Simulation summary

Task: estimate the revPBE result for KTA (Pna2$_1$, orthorhombic) (remark: of the electrons alone, at long wavelengths).
Answer: refractive index n 1.90 and birefringence δ 0.0881
In experiments on it, the size of the birefringence is 0.0863 (at 1064 nm).

Task: estimate the PBEsol+U result for spinel CoCr2O4 (Fd-3m) (remark: of the electrons alone, at long wavelengths, on the crystal relaxed again in that, with a U of 3.32 eV on Co and 2.8 eV on Cr).
Answer: refractive index n 2.47 and birefringence δ 0.000

Q: What does r2SCAN give for tetragonal barium dioxide (on the r2SCAN+rVV10 structure) (remark: of the electrons alone, at long wavelengths)?
A: The refractive index n is 1.84 and the birefringence δ is 0.0768.
When BaO2 (I4/mmm) is measured, the refractive index is 1.85 (at 589 nm, greatest principal value).

Task: estimate the r²SCAN+D3 result for grossular (Ca$_3$Al$_2$Si$_3$O$_{12}$) (remark: of the electrons alone, at long wavelengths).
Answer: refractive index n 1.75 and birefringence δ 0.000
Experiment gives Ca3Al2Si3O12 (Ia-3d) a refractive index of 1.736 (grossularite garnet, at 589 nm).